Simulation summary

Crystal & Symmetry & System & Functional & Remark & Highest zone-center phonon frequency [cm-1] & expt. \\
\hline
magnesium osmium hydride (Mg2OsH6) & Fm-3m & under biaxial strain of +2% in the (111) plane, other dimensions fixed & PBEsol & without LO-TO splitting & 2073 & - \\
BaGa2H2 & P-3m1 & - & PET-MAD-S 1.6 (machine-learned potential) & without LO-TO splitting & 1471 & - \\
MgLi2 intermetallic & Fd-3m & - & SevenNet-0 (machine-learned potential) & without LO-TO splitting & 464 & - \\
AlB3N4 & Imm2 & - & PET-MAD-S 1.6+D3(BJ) (machine-learned potential) & without LO-TO splitting & 1548 & - \\
rock-salt NaCl & Fm-3m & - & MACE-MPA-0 (machine-learned potential) & without LO-TO splitting & 146 & NaCl (Fm-3m): highest zone-centre phonon 164 cm⁻¹ (film, far-infrared transmission) \\
Cd4CF4 & I4/mmm & - & SevenNet-l3i5 (machine-learned potential) & without LO-TO splitting & 427 & - \\
cobalt chloride (CoCl2) & - & two-dimensional (2D) nanosheet, in-plane uniaxial ε = +0.5%, ⊥ shortest lattice translation & MACE-MPA-0 (machine-learned potential) & without LO-TO splitting & 215 & - \\
Al3As2Sb & Imm2 & - & PET-MAD-S 1.6+D3(BJ) (machine-learned potential) & without LO-TO splitting & 355 & - \\